{"compound": "Sn7ZnO8", "space_group": "Cm", "system": "uniaxial [100] strain of -2%", "method": "LDA", "calculated energy gap [eV]": 0.4}
{"compound": "Hf5NbN6", "space_group": "P-3m1", "system": "(0001)-plane biaxial strain: -0.5%", "method": "WC", "calculated energy gap [eV]": 0.0}
{"compound": "In2Ga2P3Sb", "space_group": "Amm2", "method": "r²SCAN", "calculated energy gap [eV]": 0.2}
{"compound": "rutile hafnia", "space_group": "P4_2/mnm", "method": "HSE06@PBE", "calculated energy gap [eV]": 5.7, "expt.": "HfO2 (monoclinic, P21/c): band gap = 5.8 eV"}
{"compound": "boron phosphide", "space_group": "F-43m", "system": "fixed BAs cell", "method": "HSE06@PBE", "calculated energy gap [eV]": 2.2, "expt.": "unstrained BP (zincblende, F-43m): band gap = 2.1 eV (300 K)"}
{"compound": "Li3V3NbO8", "space_group": "C2/m", "method": "PBEsol", "calculated energy gap [eV]": 0.0}
{"compound": "Fe3Co2Mn", "space_group": "P4/mmm", "system": "fixed Fe3Co2Pt cell", "method": "PBE", "calculated energy gap [eV]": 0.0}
{"compound": "Mg2SnGeN4", "space_group": "Pc", "system": "(100)-plane biaxial strain: -0.75%", "method": "PBEsol+D3", "calculated energy gap [eV]": 1.7}
{"compound": "lutetium monosulfide", "space_group": "F-43m", "method": "PBE+D3(BJ)", "calculated energy gap [eV]": 0.0}
{"compound": "ordered Ga0.5Al0.5N", "space_group": "P3m1", "system": "(0001)-plane biaxial strain: +1%", "method": "PW91", "calculated energy gap [eV]": 2.8}
{"compound": "SrBaHf2O6", "space_group": "P4/mmm", "method": "PBE", "calculated energy gap [eV]": 3.7}
{"compound": "wurtzite GaAs", "space_group": "P63mc", "system": "+1.2% biaxial strain in the (0001) plane", "method": "LDA", "calculated energy gap [eV]": 0.3, "expt.": "unstrained GaAs (F-43m): band gap = 1.4 eV (300 K)"}
{"compound": "CdI2-type magnesium iodide", "system": "+1.12% shear, axes [1-100] and [11-20]", "method": "GW (G₀W₀@LDA)", "calculated energy gap [eV]": 5.1}
{"compound": "Mn3Ir", "space_group": "P6_3/mmc", "system": "(11-20)-plane biaxial strain: +1.6%", "method": "PBEsol", "calculated energy gap [eV]": 0.0, "expt.": "unstrained Mn3Ir (L12 (AuCu3 type), Pm-3m): band gap = 0 eV (metallic, no gap)"}
{"compound": "thortveitite-type In2Ge2O7", "space_group": "C2/m", "system": "at 7.5 GPa", "method": "revPBE+D3(BJ)", "calculated energy gap [eV]": 2.2, "expt.": "In2Ge2O7 (C2/m) at ambient pressure: band gap = 4.43 eV"}
{"compound": "zirconium disulfide", "space_group": "P4_2/nmc", "method": "GW (G₀W₀@PBE)", "calculated energy gap [eV]": 1.5, "expt.": "ZrS2 (P-3m1): band gap = 1.78 eV (single crystal, optical absorption)"}
{"compound": "ordered Mg0.5Zn0.5O", "space_group": "P4/mmm", "system": "(001)-plane biaxial strain: +1.5%", "method": "PBE0@PBE", "calculated energy gap [eV]": 4.0, "expt.": "Mg0.5Zn0.5O (alloy, P63mc): band gap = 4.5 eV (film)"}
{"compound": "Al5InWO12", "space_group": "P1", "system": "+1% biaxial strain in the (001) plane, other dimensions held", "method": "HSE06@PBE", "calculated energy gap [eV]": 4.7}
{"compound": "monoclinic cesium bisulfate", "method": "HSE06@PBE", "calculated energy gap [eV]": 7.6}
{"compound": "Sr2HfZrO6", "space_group": "P4/mmm", "method": "PBEsol", "calculated energy gap [eV]": 3.4}
{"compound": "ZrTi5N6", "space_group": "C2/m", "system": "under uniaxial strain of +1.5% in the [100] direction, other dimensions fixed", "method": "PBEsol", "calculated energy gap [eV]": 0.0}
{"compound": "ZrCoBi", "space_group": "F-43m", "method": "GW (G₀W₀@PBE)", "calculated energy gap [eV]": 1.2}
{"compound": "cubic cesium lead bromide", "space_group": "Pm-3m", "system": "external pressure of 3 GPa", "method": "GW (G₀W₀@PBE)", "calculated energy gap [eV]": 1.8}
{"compound": "GeBiSb3S7", "space_group": "P3m1", "method": "LDA (VWN)", "calculated energy gap [eV]": 0.4}
{"compound": "CGeSi14", "space_group": "P-42m", "method": "HSE06", "calculated energy gap [eV]": 0.8}
{"compound": "LuAu3Al7", "space_group": "R-3c", "system": "uniaxial [11-20] strain of +0.5%", "method": "PBE", "calculated energy gap [eV]": 0.0}
{"compound": "LuBiAl2O6", "space_group": "P4/mmm", "method": "HSE06", "calculated energy gap [eV]": 4.0}
{"compound": "BiSbSeTe2", "space_group": "R3m", "system": "under biaxial strain of +1.5% in the (0001) plane, other dimensions fixed", "method": "HSE06", "calculated energy gap [eV]": 0.2}
{"compound": "Sn2SiGeSe8", "space_group": "Pmmm", "method": "PBEsol", "calculated energy gap [eV]": 0.0}
{"compound": "NaZnHBr2", "space_group": "Pmmm", "system": "external pressure of 5 GPa", "method": "PBEsol", "calculated energy gap [eV]": 1.4}
{"compound": "ZrSiO4", "space_group": "Cmmm", "system": "on the lattice of GeSiO4", "method": "GW (G₀W₀@PBE)", "calculated energy gap [eV]": 3.3, "expt.": "unstrained ZrSiO4 (I41/amd): band gap = 7.1 eV (estimate from synchrotron-excited luminescence spectra)"}
{"compound": "La2Cu2Ag", "space_group": "P4/mbm", "system": "fixed La2Cu2In cell", "method": "LDA (VWN)", "calculated energy gap [eV]": 0.0}